Computed values

When MgTiO3 (R-3) is measured, the highest zone-centre phonon is 714 cm⁻¹ (powder, 293 K, Raman spectroscopy). SevenNet-l3i5 (machine-learned potential) predicts that MgTiO3 (Pm-3m) (remark: without LO-TO splitting) has a highest-frequency Γ mode without LO–TO splitting of 614 1/cm.
In the lab, Cu2CdGeSe4 (Pmn21) shows a highest zone-centre phonon of 277 cm⁻¹ (powder, 295 K, micro-Raman). DFT (PBE) predicts that copper cadmium germanium selenide (Cu₂CdGeSe₄) (I-42m) (remark: without LO-TO splitting) has a highest-frequency Γ mode without LO–TO splitting of 246 1/cm.
PET-OMAD-S+D3(BJ) (machine-learned potential) predicts that W₂Mo₂S₇Se (Pm) has a volume per atom of 16.7 Å^3/atom.
r²SCAN+rVV10 gives lithium formate monohydrate (LiCH₃O₃) a lowest optical phonon frequency at Γ (imaginary shown as negative) of 43.75 1/cm.